Calculated properties

Q: What does rVV10 give for C7H9NO6S [P-1, No. 2] (under 0.5 GPa)?
A: The volume is 9.2 Å³/atom.
As measured, C7H9NO6S (P-1) at ambient pressure has a volume of 9.66 Å³/atom (293 K, diffraction).

Task: estimate the hybrid DFT (HSE06) result for ordered TiNiSi0.5Ge0.5 [P2_1/m, No. 11] (under 12 GPa).
Answer: volume 12.5 Å³/atom

Task: estimate the r2SCAN+D3(BJ) result for H4Hg2P2BrCl [Pmm2].
Answer: volume 20.1 Å³/atom

Task: estimate the DFT (r2SCAN) result for BaCuSeO6 [P312, No. 149].
Answer: volume 13.7 Å³/atom

Task: estimate the MACE-MPA-0 (machine-learned potential) result for Lu4Sc2CoO12 [P1].
Answer: volume 12.0 Å³/atom

Task: estimate the HSE03 result for Ti2AlC MAX phase [P63/mmc].
Answer: volume 13.7 Å³/atom

Q: What does SevenNet-0 (machine-learned potential) give for ordered Rb0.8Na0.2H [R-3m, No. 166]?
A: The volume is 25.1 Å³/atom.

Q: What does DFT (r2SCAN) give for Hf3Fe [Cmcm, No. 63] (+2% equibiaxial strain in (001))?
A: The volume is 19.4 Å³/atom.

Task: estimate the rigid-ion Morse (force field) result for SnSi2O6 [C222, No. 21].
Answer: volume 16.8 Å³/atom

Q: What does PET-OMat-S+D3(BJ) (machine-learned potential) give for MgHgZn2Se2S2 [Cm]?
A: The volume is 23.3 Å³/atom.

Task: estimate the rVV10 result for C7H3ClN2O2 [P-1] (-1.6% uniaxial strain along [010]).
Answer: volume 12.0 Å³/atom
Measurements on unstrained C7H3ClN2O2 (P-1) find a volume of 12.91 Å³/atom (294 K, diffraction).

Q: What does hybrid DFT (HSE06) give for Ni5GaP [P4/mmm, No. 123] (+1% equibiaxial strain in (100))?
A: The volume is 11.3 Å³/atom.

Q: What does DFT (PBEsol) give for MgHfPtZn [P42/mmc] (+1.2% biaxial strain in the (001) plane)?
A: The volume is 16.9 Å³/atom.

Task: estimate the PET-OMat-S (machine-learned potential) result for ordered AlAs0.4Sb0.6 [R-3m, No. 166].
Answer: volume 21.6 Å³/atom

Task: estimate the PET-OMat-S (machine-learned potential) result for Sc2RuCu [Fm-3m, No. 225].
Answer: volume 16.8 Å³/atom

Task: estimate the DFT (PBEsol) result for Rb2CuPo2 [Ibam, No. 72].
Answer: volume 38.7 Å³/atom